DFT results

With PBE, we obtain for K2CuVS4 (Fddd) a volume of 25.9 Å³/atom. With r2SCAN, we obtain for GdReO$_{4}$I$_{2}$ (I-4m2) a volume of 25.1 Å³/atom. With r²SCAN+D4, we obtain for copper(I) bromide (CuBr) (P6$_{2}$22) a volume of 20.3 Å³/atom. In the lab, CuBr (F-43m) shows a volume of 23.03 Å³/atom (diffraction). Calculations on UIrSi (Pnma) with r2SCAN yield a volume of 18.3 Å³/atom. With r²SCAN+rVV10, we obtain for KLi$_{2}$DyI$_{6}$ (R3) a volume of 37.1 Å³/atom. With PBE, we obtain for titanium monosilicide (TiSi) (Pm-3m) a volume of 15.1 Å³/atom. Calculations on SrCoSiO$_{5}$ (P-1) with r²SCAN+U yield a volume of 11.5 Å³/atom. Calculations on AlPCl$_{8}$ (P-4) with PBE yield a volume of 40.1 Å³/atom. Calculations on Zr$_{3}$NiAl$_{3}$Si$_{2}$ (P-62m) with r2SCAN yield a volume of 16.4 Å³/atom. Calculations on Al$_{5}$C$_{3}$N (R-3m) with r2SCAN yield a volume of 11.3 Å³/atom. In experiments on Al5C3N (P63mc), the volume is 11.22 Å³/atom (diffraction). Calculations on AcAu$_{2}$ (P6/mmm) with r2SCAN yield a volume of 26.4 Å³/atom. Calculations on Na$_{4}$Al$_{3}$Si$_{3}$O$_{12}$(O$_{2}$) (P1) with r2SCAN yield a volume of 12.1 Å³/atom. Calculations on DyRhPd$_{6}$ (Fm-3m) with r2SCAN yield a volume of 15.7 Å³/atom. Calculations on Zr$_{2}$FeP$_{2}$ (P6$_{3}$mc) with r²SCAN+rVV10 yield a volume of 16.0 Å³/atom. Calculations on BaMn$_{2}$AsO$_{6}$ (Cm) with r2SCAN yield a volume of 12.7 Å³/atom. Calculations on TlTaS$_{3}$ (Cmc2$_{1}$) with r2SCAN yield a volume of 25.3 Å³/atom. Experiment gives TlTaS3 (Pnma) a volume of 22.97 Å³/atom (diffraction). Calculations on phosphorus trioxide (P$_{4}$O$_{6}$) (Cmcm) with r²SCAN+D4 yield a volume of 16.5 Å³/atom. In the lab, P4O6 (P21/m) shows a volume of 16.60 Å³/atom (diffraction). With PBE, we obtain for Ti$_{5}$Fe$_{4}$Al$_{7}$ (P4mm) a volume of 14.3 Å³/atom. With r²SCAN+rVV10, we obtain for K$_{2}$TcBr$_{6}$ (P4/mnc) a volume of 30.1 Å³/atom. With r²SCAN+rVV10, we obtain for strontium magnesium molybdate (Sr$_{2}$MgMoO$_{6}$) (I4/m) a volume of 12.2 Å³/atom. Experiment gives Sr2MgMoO6 (P-1) a volume of 12.29 Å³/atom (diffraction). With PBE, we obtain for ZrTaBN (Cmcm) a volume of 11.8 Å³/atom. Calculations on MnPb4 (P-3m1) with r2SCAN yield a volume of 28.2 Å³/atom. With r²SCAN+U, we obtain for manganese(VI) oxide (MnO$_{3}$) (P4/mmm) a volume of 12.4 Å³/atom. Calculations on VTcB (Cmcm) with r2SCAN yield a volume of 10.8 Å³/atom.